Calculated properties

[r2SCAN] perovskite strontium germanate, Zr-on-Sr substitution, site fraction 1/8: calculated max. energy gap near EF = 1.510 eV, calculated occupied-unoccupied gap = 0.000 eV; vs measured: undoped SrGeO3 (cubic perovskite, Pm-3m): band gap 2.7 eV
[r2SCAN] HfMgO4Zn in Imma, neutral Zn on the Mg site, 28-atom supercell, referenced to the pure elements: formation energy = 2.9 eV
[r²SCAN+D3(BJ)] Cd3ZnS3Se in Cm, (010) surface, 10.2 Å film: electron affinity = 4.0 eV
[SOGGA] (010) CuLa2NiPd surface in P21/m, 8.3 Å slab (remark: doubtful: it includes the strain energy of another functional's geometry): specific surface energy = 1.3 J/m2
[r2SCAN] Cs7RbAs2I2 in Pm: cell volume per atom = 58 Å3/atom
[r²SCAN+D3(BJ)] AsB2N in C2, 2D form, 2-layer: IP = 5.5 eV
[r²SCAN+D3(BJ)] 6R-tantalum diselenide: electronic DOS in a window of about ±0.4 eV centered on the Fermi energy = 0.534 states/eV per atom
[v2-sregTM] Zr2N in P-3m1, (10-10) surface, 8.5 Å film: E_vac − EF = 3.3 eV
[HISS] Sc3Cu in Immm, (010) surface, 4.8 Å film (remark: doubtful: it includes the strain energy of another functional's geometry): specific surface energy = 1.2 J/m2
[HSE06] InMoO4 in Cmmm: calculated bandgap = 1.9 eV
[r²SCAN+SOC] Ti2NbCN2 in I4mm, (110) surface, 6.4 Å film: specific surface energy = 1.6 J/m2
[AM05] (10-11) HfMn6Sn6 surface in P6/mmm, 12.2 Å slab: net magnetization = 1.1 μ_B/atom